{"compound": "Tl2Mg2S3O12 langbeinite (100) surface", "method": "r2SCAN", "ionization energy [eV]": 6.73}
{"compound": "BeB2CN4 (100) surface", "space_group": "I-4", "method": "r2SCAN", "surface energy [J/m2]": 4.94}
{"compound": "SnCu3", "space_group": "Pm-3m", "method": "r2SCAN+rVV10", "volume [Å³/atom]": 13.8, "measured": "SnCu3 (Cmcm): volume = 14.29 Å³/atom (293 K, diffraction)"}
{"compound": "Fe2O3", "space_group": "C2/m", "method": "r2SCAN+U", "density [g/cm³]": 4.78, "energy above competing phases [meV/atom]": 45, "measured": "Fe2O3 (α (hematite), R-3c): density = 5.26 g/cm³"}